When YZrGe2 [Amm2] is calculated with PBE, the net magnetic moment μ is 0.00 μB/atom.

When LiHF2 [Pmn21, no. 31] is calculated with HSE06, the formation energy from the elements is -2.37 eV atom⁻¹. When LiHF2 (R-3m) is measured, the formation enthalpy is -942.5 kJ/mol (298.15 K, National Bureau of Standards evaluation of thermochemical data).